| compound | method | average volume per atom [Å³ per atom] | experiment |
|---|---|---|---|
| delafossite CuGaO2 | r²SCAN+rVV10 | 10.8 | volume = 11.32 Å³/atom (diffraction) |